Q: What does r2SCAN give for Hf2AgNi (Amm2)?
A: The cell volume per atom is 18.0 Å^3/atom.

Q: What does vdW-DF2 give for Lu3GaN (Pm-3m)?
A: The cell volume per atom is 20.7 Å^3/atom.

Q: What does MS1 give for Ga2Al2N3As (Cmm2, orthorhombic)?
A: The cell volume per atom is 13.5 Å^3/atom.

Task: estimate the PET-OMat-S (machine-learned potential) result for InGa3P2As2 (Pm, monoclinic).
Answer: cell volume per atom 23.7 Å^3/atom

Task: estimate the r2SCAN result for orthorhombic tridymite (SiO2) (C2221, orthorhombic) (at 4.5 GPa).
Answer: cell volume per atom 12.7 Å^3/atom
Experimentally, SiO2 (C2221) at ambient pressure has a volume of 15.08 Å³/atom (diffraction).

Q: What does PET-OMAD-S (machine-learned potential) give for VIr2Rh (P4/mmm) (+1% biaxial strain in the (110) plane)?
A: The cell volume per atom is 13.7 Å^3/atom.

Q: What does PBEsol give for Rh3Pt3Au2Zn4 (I4/mmm) (-1.6% uniaxial strain along [001])?
A: The cell volume per atom is 14.2 Å^3/atom.

Task: estimate the PBEsol result for Sr4TeSe3 (R-3m, rhombohedral).
Answer: cell volume per atom 31.2 Å^3/atom

Q: What does r2SCAN give for Li2CdGeS2Te2 (Fmm2, orthorhombic)?
A: The cell volume per atom is 25.8 Å^3/atom.

Q: What does HSE06+D3(BJ) give for AuAsCO (P21/m, monoclinic)?
A: The cell volume per atom is 20.6 Å^3/atom.

Q: What does SG4 give for WMoRuNi (Pmm2)?
A: The cell volume per atom is 13.7 Å^3/atom.

Q: What does optPBE-vdW give for ThSe2Cl2 (C2/m, monoclinic)?
A: The cell volume per atom is 30.6 Å^3/atom.